Computed values

Within PBE+U, BeZnS2 (R3m) (+3% (0001) biaxial strain) is found to have a computed direct band gap of 3.090 eV.

Al4P2AsSb (Pmm2) (3 GPa) was studied in GGA-PBE (remark: without LO-TO splitting), where its highest Γ-point phonon frequency equals 412 cm-1.

TaCo2Ni (Pmm2) was studied in RPBE, where its net magnetic moment μ equals 0.6 Bohr magnetons per atom.

Fe4Co3Ni (I4/mmm) (+2.4% (100) biaxial strain) was studied in r2SCAN meta-GGA, where its mean atomic volume equals 12 Å³ per atom.

Fe5CoNi4 (C2/m) was studied in GGA-PBE, where its net magnetic moment μ equals 1.7 Bohr magnetons per atom.

SnSi2S6 (C2) was studied in GGA-PBE, where its conduction-band effective mass equals 0.50 m_e.

CoPtSi4 (R-3m) was studied in GGA-PBEsol, where its density of states within about 0.4 eV of the Fermi energy equals 0.218 states/eV per atom.

SnMoS4 (P2/m) was studied in r2SCAN+rVV10, where its average distance from the S site to the atoms in its nearest-neighbour shell equals 2.473 angstrom.

Within PET-OMat-S (machine-learned potential), Ag3SnP7 (P2_1/m) is found to have a formation energy per atom of -0.1 eV/atom.

wurtzite gallium monoarsenide (P6_3mc) (ε = -2.25% along [11-20], all other strain components zero) was studied in PET-MAD-S 1.6 (machine-learned potential) (remark: without LO-TO splitting), where its highest Γ-point phonon frequency equals 269 cm-1. As measured, GaAs (P63mc) has a highest zone-centre phonon of 267 cm⁻¹ (nanostructure, Raman scattering at room temperature).

Within MACE-MPA-0 (machine-learned potential), Fe2MnPt3Ni2 (Pmmm) is found to have an arithmetic mean of the Voigt and Reuss shear moduli of 89.32 GPa, an E_VRH of 230.6 GPa, a Poisson's ratio (Voigt–Reuss–Hill average) of 0.291, a longitudinal wave speed c_L in a polycrystal of 4.760 km s⁻¹, a transverse sound velocity v_t of the polycrystalline aggregate of 2.585 km s⁻¹ and a Debye temperature derived from elastic moduli of 360.6 K.

Within rev-vdW-DF2, SnPb4SeTe4 (R3m) (remark: doubtful) is found to have a conduction-band effective mass of 0.13 m_e.